Computed values

Calculations on AgBr2Cl3Li4 (Immm) with PET-MAD-S 1.6 (machine-learned potential) yield a Hill shear modulus of 14.46 GPa, an isotropic Young's modulus in the Voigt–Reuss–Hill (VRH) scheme of 37.96 GPa, a maximum phonon frequency at Γ (simulation cell) of 337.1 cm⁻¹, a polycrystalline Poisson's ratio ν (Hill average) of 0.313, an isotropic aggregate VP of 3.934 km/s and a speed of sound (shear waves, polycrystal) of 2.053 km/s.

With MACE-MPA-0 (machine-learned potential), we obtain for Sc6TiAlN8 (Fm-3m) a Hill shear modulus of 164.0 GPa, an isotropic Young's modulus in the Voigt–Reuss–Hill (VRH) scheme of 396.0 GPa, a maximum phonon frequency at Γ (simulation cell) of 652.5 cm⁻¹ and a mixing enthalpy with respect to Pm-3m Sc3AlN4 and Pm-3m Sc3TiN4 of -10.17 meV/atom.

With PET-MAD-S 1.6 (machine-learned potential), we obtain for Ga6NbTa (C2/m) a Hill shear modulus of 72.42 GPa and an isotropic Young's modulus in the Voigt–Reuss–Hill (VRH) scheme of 178.9 GPa.

Calculations on GeO16Si6Sn (C2/m) with rigid-ion Morse (force field) yield a Hill shear modulus of 112.4 GPa, an isotropic Young's modulus in the Voigt–Reuss–Hill (VRH) scheme of 298.1 GPa, a maximum phonon frequency at Γ (simulation cell) of 1007 cm⁻¹ and a mixing enthalpy with respect to P2/m GeSi3O8 and P2/m SnSi3O8 of 4.107 meV/atom.

With PET-OMat-S (machine-learned potential), we obtain for GeLi6Pt6SnZn2 (Fmm2) a Hill shear modulus of 25.62 GPa, an isotropic Young's modulus in the Voigt–Reuss–Hill (VRH) scheme of 71.01 GPa, a maximum phonon frequency at Γ (simulation cell) of 447.4 cm⁻¹ and a mixing enthalpy with respect to Pmm2 Pt3Li3ZnSn and Pmm2 Pt3Li3ZnGe of 0.551 meV/atom.

With PET-OMat-S (machine-learned potential), we obtain for In3GaN2As2 (Pm) a Hill shear modulus of 31.78 GPa, an isotropic Young's modulus in the Voigt–Reuss–Hill (VRH) scheme of 83.62 GPa, a maximum phonon frequency at Γ (simulation cell) of 486.1 cm⁻¹, a mixing enthalpy with respect to Pmc21 In2NAs and Pmc21 Ga2NAs of 48.87 meV/atom, a polycrystalline Poisson's ratio ν (Hill average) of 0.316 and a HV (empirical estimate) of 4.798 GPa.

With PET-MAD-S 1.6 (machine-learned potential), we obtain for AlAs2GaInP (Pm) a Hill shear modulus of 36.55 GPa, an isotropic Young's modulus in the Voigt–Reuss–Hill (VRH) scheme of 92.50 GPa, a maximum phonon frequency at Γ (simulation cell) of 405.8 cm⁻¹ and a mixing enthalpy with respect to Pm Ga2AlPAs2 and Pm In2AlPAs2 of 4.132 meV/atom.

With PET-OMAD-S (machine-learned potential), we obtain for Cd2SeS (Cm) a Hill shear modulus of 15.60 GPa, an isotropic Young's modulus in the Voigt–Reuss–Hill (VRH) scheme of 42.79 GPa, a mixing enthalpy with respect to P63mc CdSe and P63mc CdS of 2.489 meV/atom, a polycrystalline Poisson's ratio ν (Hill average) of 0.371, an isotropic aggregate VP of 3.796 km/s and a speed of sound (shear waves, polycrystal) of 1.718 km/s.

With PET-OMAD-S (machine-learned potential), we obtain for GeSi22Sn (P1) a Hill shear modulus of 46.67 GPa, an isotropic Young's modulus in the Voigt–Reuss–Hill (VRH) scheme of 118.0 GPa, a maximum phonon frequency at Γ (simulation cell) of 498.4 cm⁻¹, a mixing enthalpy with respect to Cm GeSi11 and Cm SnSi11 of 0.546 meV/atom, a polycrystalline Poisson's ratio ν (Hill average) of 0.265 and a HV (empirical estimate) of 7.047 GPa.

Calculations on IrNiSi2 (Pmc21) with MACE-MPA-0 (machine-learned potential) yield a Hill shear modulus of 75.61 GPa, an isotropic Young's modulus in the Voigt–Reuss–Hill (VRH) scheme of 198.7 GPa, a polycrystalline Poisson's ratio ν (Hill average) of 0.314, an isotropic aggregate VP of 5.395 km/s, a speed of sound (shear waves, polycrystal) of 2.809 km/s and a Debye temperature from elastic constants of 395.0 K.

With PET-OMat-S (machine-learned potential), we obtain for hexagonal diamond Si a Hill shear modulus of 63.37 GPa, an isotropic Young's modulus in the Voigt–Reuss–Hill (VRH) scheme of 154.6 GPa, an elastic stiffness coefficient c11 of 185.1 GPa, an elastic stiffness coefficient c12 of 55.94 GPa, an elastic stiffness coefficient c13 of 36.81 GPa and an elastic stiffness coefficient c33 of 198.1 GPa. In experiments on Si (Fd-3m), the shear modulus is 66.2 GPa and the Young's modulus is 163 GPa (single crystal, listed for {111} crack plane).

Calculations on FeCoPt (Imm2) with EAM (force field) yield a Hill shear modulus of 46.74 GPa, an isotropic Young's modulus in the Voigt–Reuss–Hill (VRH) scheme of 129.8 GPa, a polycrystalline Poisson's ratio ν (Hill average) of 0.389, an isotropic aggregate VP of 4.255 km/s, a speed of sound (shear waves, polycrystal) of 1.817 km/s and a Debye temperature from elastic constants of 266.2 K.

With PBEsol, we obtain for CSi8Sn3 (Cm) a Hill shear modulus of 52.82 GPa, an isotropic Young's modulus in the Voigt–Reuss–Hill (VRH) scheme of 131.1 GPa, a maximum phonon frequency at Γ (simulation cell) of 696.1 cm⁻¹, a mixing enthalpy with respect to Cm SnSi2 and Cm CSi2 of 12.72 meV/atom, a polycrystalline Poisson's ratio ν (Hill average) of 0.241 and an isotropic aggregate VP of 6.298 km/s.

With PET-OMat-S (machine-learned potential), we obtain for Mo2Re (Fmmm) a Hill shear modulus of 108.5 GPa, an isotropic Young's modulus in the Voigt–Reuss–Hill (VRH) scheme of 287.9 GPa, a polycrystalline Poisson's ratio ν (Hill average) of 0.327, an isotropic aggregate VP of 5.594 km/s, a speed of sound (shear waves, polycrystal) of 2.839 km/s and a Debye temperature from elastic constants of 379.6 K.

Calculations on AgAl3 (Pm-3m) with EAM (force field) yield a Hill shear modulus of 27.50 GPa, an isotropic Young's modulus in the Voigt–Reuss–Hill (VRH) scheme of 75.31 GPa, an enthalpy of mixing ΔH_mix with respect to pure Fm-3m silver and Fm-3m aluminum of -29.72 meV/atom, a polycrystalline Poisson's ratio ν (Hill average) of 0.369, an isotropic aggregate VP of 5.319 km/s and a speed of sound (shear waves, polycrystal) of 2.420 km/s.

With LDA, we obtain for AlGaInO6Sc (R3) a Hill shear modulus of 96.23 GPa, an isotropic Young's modulus in the Voigt–Reuss–Hill (VRH) scheme of 251.0 GPa, an elastic stiffness coefficient c11 of 371.1 GPa, an elastic stiffness coefficient c12 of 174.8 GPa, an elastic stiffness coefficient c13 of 135.7 GPa and an elastic stiffness coefficient c33 of 306.2 GPa.

Calculations on C2SiV (R3m) with PET-OMat-S (machine-learned potential) yield a Hill shear modulus of 84.18 GPa, an isotropic Young's modulus in the Voigt–Reuss–Hill (VRH) scheme of 220.9 GPa, an elastic stiffness coefficient c11 of 351.7 GPa, an elastic stiffness coefficient c12 of 120.4 GPa, an elastic stiffness coefficient c13 of 110.5 GPa and an elastic stiffness coefficient c33 of 380.1 GPa.

With PET-OMat-S (machine-learned potential), we obtain for CdMg3Mn2O6 (Cm) a Hill shear modulus of 33.42 GPa, an isotropic Young's modulus in the Voigt–Reuss–Hill (VRH) scheme of 90.52 GPa and a maximum phonon frequency at Γ (simulation cell) of 577.6 cm⁻¹.

Calculations on FHNa2 (P4/mmm) with PET-MAD-S 1.6 (machine-learned potential) yield a Hill shear modulus of 28.36 GPa, an isotropic Young's modulus in the Voigt–Reuss–Hill (VRH) scheme of 66.69 GPa, a mixing enthalpy with respect to Fm-3m NaF and Fm-3m NaH of -10.49 meV/atom, a polycrystalline Poisson's ratio ν (Hill average) of 0.176, an isotropic aggregate VP of 5.755 km/s and a speed of sound (shear waves, polycrystal) of 3.608 km/s.

With SevenNet-0 (machine-learned potential), we obtain for FeMnNiPd (P4mm) a Hill shear modulus of 47.84 GPa, an isotropic Young's modulus in the Voigt–Reuss–Hill (VRH) scheme of 122.3 GPa, an elastic stiffness coefficient c11 of 169.8 GPa, an elastic stiffness coefficient c12 of 38.69 GPa, an elastic stiffness coefficient c13 of 74.56 GPa and an elastic stiffness coefficient c33 of 115.6 GPa.

With PBE, we obtain for β-AlCo a Hill shear modulus of 112.5 GPa, an isotropic Young's modulus in the Voigt–Reuss–Hill (VRH) scheme of 279.3 GPa, an elastic stiffness coefficient c11 of 290.0 GPa, an elastic stiffness coefficient c12 of 124.5 GPa, an elastic stiffness coefficient c44 of 138.3 GPa and a polycrystalline Poisson's ratio ν (Hill average) of 0.241. In the lab, it shows a Young's modulus of 294 GPa (B2).

Calculations on RuNiGeSi (P21) with PBE (remark: doubtful) yield a Hill shear modulus of 81.53 GPa, an isotropic Young's modulus in the Voigt–Reuss–Hill (VRH) scheme of 212.0 GPa, a polycrystalline Poisson's ratio ν (Hill average) of 0.300, an isotropic aggregate VP of 5.869 km/s, a speed of sound (shear waves, polycrystal) of 3.137 km/s and a Debye temperature from elastic constants of 443.1 K.

With EAM (force field), we obtain for Co2Fe2Ni7Pt (Pmm2) a Hill shear modulus of 65.75 GPa and an isotropic Young's modulus in the Voigt–Reuss–Hill (VRH) scheme of 175.0 GPa.

Calculations on GeMg2O6Si (Cm) with MACE-MPA-0 (machine-learned potential) yield a Hill shear modulus of 71.94 GPa, an isotropic Young's modulus in the Voigt–Reuss–Hill (VRH) scheme of 179.6 GPa, a maximum phonon frequency at Γ (simulation cell) of 967.3 cm⁻¹, a mixing enthalpy with respect to C2/m MgGeO3 and C2/m MgSiO3 of 8.315 meV/atom, a polycrystalline Poisson's ratio ν (Hill average) of 0.248 and an isotropic aggregate VP of 7.584 km/s.

Calculations on CdHg5S6 (P31m) with Stillinger-Weber (force field) yield a Hill shear modulus of 26.72 GPa, an isotropic Young's modulus in the Voigt–Reuss–Hill (VRH) scheme of 70.79 GPa, a maximum phonon frequency at Γ (simulation cell) of 356.0 cm⁻¹, a mixing enthalpy with respect to P63mc CdS and P63mc HgS of 0.018 meV/atom, a polycrystalline Poisson's ratio ν (Hill average) of 0.325 and an isotropic aggregate VP of 3.776 km/s.

Calculations on MgCdZn6O8 (Imm2) with MACE-MPA-0 (machine-learned potential) yield a Hill shear modulus of 28.18 GPa, an isotropic Young's modulus in the Voigt–Reuss–Hill (VRH) scheme of 77.58 GPa, a maximum phonon frequency at Γ (simulation cell) of 548.3 cm⁻¹ and a mixing enthalpy with respect to Amm2 MgZn3O4 and Amm2 CdZn3O4 of 2.653 meV/atom.

Calculations on In2SSe (Pmn21) with PET-OMat-S+D3(BJ) (machine-learned potential) (remark: doubtful: it relaxed to a cell whose proportions differ from the given one's by over 8%) yield a Hill shear modulus of 17.47 GPa, an isotropic Young's modulus in the Voigt–Reuss–Hill (VRH) scheme of 44.27 GPa, a polycrystalline Poisson's ratio ν (Hill average) of 0.267, an isotropic aggregate VP of 3.084 km/s, a speed of sound (shear waves, polycrystal) of 1.739 km/s and a Debye temperature from elastic constants of 198.4 K.

With EAM (force field), we obtain for L10 AgPd (P4/mmm) a Hill shear modulus of 39.83 GPa, an isotropic Young's modulus in the Voigt–Reuss–Hill (VRH) scheme of 109.5 GPa, an enthalpy of mixing ΔH_mix with respect to pure Fm-3m silver and Fm-3m palladium of 76.51 meV/atom, a polycrystalline Poisson's ratio ν (Hill average) of 0.374, an isotropic aggregate VP of 4.181 km/s and a speed of sound (shear waves, polycrystal) of 1.875 km/s.

With MACE-MPA-0 (machine-learned potential), we obtain for Nb7W (Im-3m) a Hill shear modulus of 24.04 GPa, an isotropic Young's modulus in the Voigt–Reuss–Hill (VRH) scheme of 69.22 GPa, an elastic stiffness coefficient c11 of 301.8 GPa, an elastic stiffness coefficient c12 of 137.4 GPa, an elastic stiffness coefficient c44 of 6.98 GPa and an enthalpy of mixing ΔH_mix with respect to pure Im-3m niobium and Im-3m tungsten of -23.45 meV/atom.

With PET-OMAD-S (machine-learned potential), we obtain for Ge4PbSi2Sn (Cm) a Hill shear modulus of 28.80 GPa, an isotropic Young's modulus in the Voigt–Reuss–Hill (VRH) scheme of 73.86 GPa, a maximum phonon frequency at Γ (simulation cell) of 373.3 cm⁻¹, a mixing enthalpy with respect to Cm SnSiGe2 and Cm PbSiGe2 of 2.271 meV/atom, a polycrystalline Poisson's ratio ν (Hill average) of 0.282 and an isotropic aggregate VP of 4.139 km/s.

With PBE+D3(BJ), we obtain for zinc-blende GaSb (F-43m) (remark: doubtful: the k-mesh, or the interpolation on it, may be too coarse) a Hill shear modulus of 18.26 GPa, an isotropic Young's modulus in the Voigt–Reuss–Hill (VRH) scheme of 48.66 GPa, an elastic stiffness coefficient c11 of 69.79 GPa, an elastic stiffness coefficient c12 of 37.59 GPa, an elastic stiffness coefficient c44 of 19.87 GPa and a polycrystalline Poisson's ratio ν (Hill average) of 0.332. In the lab, it shows a shear modulus of 34.2 GPa (isotropic average of measured elastic constants), a Young's modulus of 88 GPa (zincblende, isotropic polycrystal average), a C11 of 88.39 GPa (298 K, ultrasonic wave velocities), a C12 of 40.2 GPa (zincblende, 300 K), a C44 of 44.4 GPa and a Poisson's ratio of 0.3 (sphalerite).

Calculations on HfN2Zr (P4/mmm) with MACE-MPA-0 (machine-learned potential) yield a Hill shear modulus of 124.4 GPa, an isotropic Young's modulus in the Voigt–Reuss–Hill (VRH) scheme of 322.9 GPa, an elastic stiffness coefficient c11 of 418.9 GPa, an elastic stiffness coefficient c12 of 224.9 GPa, an elastic stiffness coefficient c13 of 151.0 GPa and an elastic stiffness coefficient c33 of 507.9 GPa.